{"compound": "hcp Pb", "space_group": "P63/mmc", "method": "GGA-PBEsol", "crystal density [g cm⁻³]": 11.49, "average nearest-neighbour interatomic distance [angstrom]": 3.442, "cell length a [angstrom]": 3.442, "c [angstrom]": 5.837, "minimum distance from Pb to any other atom [angstrom]": 3.442, "expt.": "a = 3.48, c = 5.59 Å (diffraction); Pb (Fm-3m): density 11.34 g/cm³ (at STP)"}
{"compound": "GeSiC2", "space_group": "R3m", "system": "+1.6% biaxial strain in the (0001) plane", "method": "GGA-PBEsol", "strain perpendicular to the (0001) plane [%]": -0.280}